| compound | space group | case | functional | result | expt. |
|---|---|---|---|---|---|
| LuWO<sub>4</sub> | P2/c | - | r2SCAN+rVV10 | formation enthalpy -2.97 eV/atom | - |
| CaMgAl | Imma | (013) surface | r²SCAN | surface formation energy 0.84 J m⁻² | - |
| Ba<sub>3</sub>MgRu<sub>2</sub>O<sub>9</sub> | P6<sub>3</sub>/mmc | - | r²SCAN | shear modulus 62 GPa; modulus of elasticity in tension 158 GPa | - |
| CuP<sub>2</sub> | P2<sub>1</sub>/c | - | r²SCAN | volume per atom 16.0 Å^3/atom | volume 16.14 Å³/atom (diffraction) |
| BaCa<sub>23</sub>Sn<sub>4</sub>O<sub>32</sub>(110) surface | Cmmm | - | r²SCAN | surface formation energy 0.71 J m⁻² | - |
| Gd<sub>2</sub>W<sub>4</sub>O<sub>15</sub> | P2<sub>1</sub>/c | - | BEEF-vdW | calculated density 5.87 g cm⁻³; energy relative to competing phases -19 meV/atom | - |
| YAg<sub>2</sub>(110) surface | I4/mmm | - | r2SCAN+rVV10 | electron work function 3.73 eV | - |
| Y<sub>3</sub>Cu<sub>3</sub>Sb<sub>4</sub> | I-43d | - | r2SCAN+rVV10 | computed bandgap energy 0.44 eV | - |